Simulation summary

compound, space group, lab value, theory, remark, result
Hf5SnC3S, R3m, -, DFT (r2SCAN), -, density ρ 11.64 g/cm3; E_compound − E_competing phases 8 meV per atom; cohesion energy 7.24 eV per atom; total density of states (TDOS) at EF 0.22 per eV per atom
PrSiB3, I-4m2, -, DFT-PBE, -, B0 135 GPa
NaCuF4, P21/c, -, DFT-PBE, -, formation enthalpy -1.89 eV per atom
PtGdSi, "P6₃/mmc, hexagonal", -, DFT-PBE, -, density ρ 10.22 g/cm3; E_compound − E_competing phases 27 meV per atom; cohesion energy 5.72 eV per atom; total density of states (TDOS) at EF 0.89 per eV per atom
CoLuO₃ perovskite, -, -, DFT (r2SCAN), -, density ρ 9.44 g/cm3; cohesion energy 6.10 eV per atom
B2 CsH, -, -, a fit to the RPA's screening (on r2SCAN's bands), -, inverse screening length 1.15 Å⁻¹
LiNb2O4, Pnnm, -, DFT (r2SCAN), -, density ρ 5.44 g/cm3; E_compound − E_competing phases 103 meV per atom; cohesion energy 6.27 eV per atom; total density of states (TDOS) at EF 0.47 per eV per atom
AgKS, "P6₃/mmc, hexagonal", -, DFT (r2SCAN), -, average volume per atom 24.8 Å^3/atom
Fe₃LuBa₂O₈, "P4/mmm, tetragonal", -, r2SCAN+U, -, formation enthalpy -2.54 eV per atom
FeCuCs₂Br₆, "I4/mmm, tetragonal", -, r2SCANh, -, net magnetic moment μ 0.00 μB per atom
Fe2VGa, Fm-3m, -, DFT (r2SCAN), -, density ρ 7.93 g/cm3; E_compound − E_competing phases 16 meV per atom; cohesion energy 4.37 eV per atom; total density of states (TDOS) at EF 0.348 per eV per atom
IrScMgLiO₆, "R3, rhombohedral", -, DFT (r2SCAN), -, formation enthalpy -2.16 eV per atom
CoLiK₂Br₆, "P-3m1, trigonal", -, r2SCAN+rVV10, -, density ρ 3.78 g/cm3; E_compound − E_competing phases 21 meV per atom; cohesion energy 3.06 eV per atom
MoO₃, "P4/nmm, tetragonal", -, DD-r2SCANH with spin-orbit coupling, -, difference between the lowest direct and fundamental band gaps (E_dir − Eg) in DD-r2SCANH 0.00 eV
MgK₂As₂, "P-42₁m, tetragonal", -, HSEsol, -, calculated band gap Eg 1.60 eV
Cs2CaPdCl6, I4/mmm, -, DFT-PBE, -, average volume per atom 32.3 Å^3/atom
NaAlSi, Pnma, NaAlSi (P4/nmm): volume = 21.03 Å³/atom (diffraction), LAK, -, average volume per atom 19.3 Å^3/atom
AgRb₂F₆, "I4/mmm, tetragonal", -, DFT (r2SCAN), -, "max. atomic moment 0.37 μB; net magnetization 0.00 T; lowest energy among non-FM spin configurations, referenced to FM -1 meV per magnetic atom"
CuBS₂, "C222, orthorhombic", "CuBS2 (I-42d): optical gap = 3.61 eV (at an unstated temperature, by diffuse reflectance, on a powder)", r2SCANh, -, calculated band gap Eg 2.55 eV
BeFe₄P, "I422, tetragonal", -, DFT (r2SCAN), -, "lowest energy among non-FM spin configurations, referenced to FM 105 meV per magnetic atom"
BiRe2O6, C2/c, -, DFT (r2SCAN), -, density ρ 10.26 g/cm3; E_compound − E_competing phases -12 meV per atom; cohesion energy 5.44 eV per atom; total density of states (TDOS) at EF 0.25 per eV per atom
CrCo₂O₆, "P-31m, trigonal", -, DFT (r2SCAN), the magnetic order is undecided, "max. atomic moment 1.56 μB; net magnetization 0.00 T; spin polarization ratio at the Fermi energy (absolute value) 100 %; lowest energy among non-FM spin configurations, referenced to FM 1.9 meV per magnetic atom"
2H beta-CuSCN, -, -, DFT-PBE, -, formation enthalpy 0.17 eV per atom
Z-phase NbCrN, -, -, DFT-PBEsol, -, calculated band gap Eg 0.00 eV